In the lab, DyVO4 (I41/amd) shows a C11 of 242 GPa (tetragonal I4_1/amd, 298 K, Brillouin scattering) and a C12 of 50 GPa.
Task: estimate the PBE+U result for DyVO₄ (I4₁/amd).
Answer: isotropic shear modulus 49.9 GPa, isotropic Young's modulus 133 GPa, isotropic Poisson's ratio 0.329, elastic constant C11 230 GPa, elastic constant C12 45.1 GPa and elastic constant C13 83.0 GPa

Experiment gives CdF2 (Fm-3m) a shear modulus of 33 GPa, a Poisson's ratio of 0.36 (fluorite, 295 K, Hill average of single-crystal constants, ultrasonic pulse), a C11 of 182.7 GPa (fluorite, single crystal, 300 K, ultrasonic) and a C12 of 68 GPa (fluorite, single crystal, 300 K, ultrasonic).
Q: What does r²SCAN+rVV10 give for fluorite CdF₂?
A: The isotropic shear modulus is 35.7 GPa, the isotropic Young's modulus is 97.4 GPa, the isotropic Poisson's ratio is 0.362, the elastic constant C11 is 196 GPa, the elastic constant C12 is 78.9 GPa and the elastic constant C13 is 78.9 GPa.